{"formula": "TaSbO5", "sg": "P2/m", "xc": "r2SCAN", "remark": "doubtful", "computed minimum vertical band gap [eV]": 2.211}
{"formula": "CdSb2TiS6", "sg": "R3", "xc": "HSE06", "computed minimum vertical band gap [eV]": 1.546}
{"formula": "CaF2", "sg": "Fm-3m", "case": "+0.5% biaxial strain in the (001) plane", "experimental value": "unstrained CaF2 (fluorite, Fm-3m): smallest direct gap 11.7 eV (single crystal, Γ15-Γ1 interband transition, above exciton peak, reflection spectra)", "xc": "PBE", "computed minimum vertical band gap [eV]": 7.288}
{"formula": "InAlO3", "sg": "R3c", "case": "+4.5% biaxial strain in the (11-20) plane", "xc": "GW (G₀W₀@PBE)", "computed minimum vertical band gap [eV]": 3.724}
{"formula": "Ca2AgInO4", "sg": "P4/mmm", "xc": "HSE06@PBE", "computed minimum vertical band gap [eV]": 3.234}
{"formula": "YSc2AlN4", "sg": "I-4m2", "xc": "PBEsol", "computed minimum vertical band gap [eV]": 0.304}
{"formula": "2H-CuAlO2", "xc": "GW (G₀W₀@PBEsol)", "computed minimum vertical band gap [eV]": 3.500}
{"formula": "Mo2Se3Te", "sg": "P3m1", "case": "ε_[0001] = -1.5%, uniaxial", "experimental value": "Mo2Se3Te (alloy, P63/mmc): optical gap 1.42 eV (1 layer, photoluminescence peak)", "xc": "PBE+D3(BJ)", "computed minimum vertical band gap [eV]": 1.097}
{"formula": "In2Ga2SSe3", "sg": "P3m1", "xc": "PBE+D4", "computed minimum vertical band gap [eV]": 0.574}
{"formula": "Zn8S5Se3", "sg": "P3m1", "xc": "PBE+D3(BJ)", "computed minimum vertical band gap [eV]": 1.580}
{"formula": "HfS3", "case": "sheet", "xc": "HSE06", "computed minimum vertical band gap [eV]": 1.988}
{"formula": "Cu2InGaSe4", "sg": "I-4", "case": "+4.5% shear, axes [001] and [100]", "xc": "LAK", "computed minimum vertical band gap [eV]": 0.572}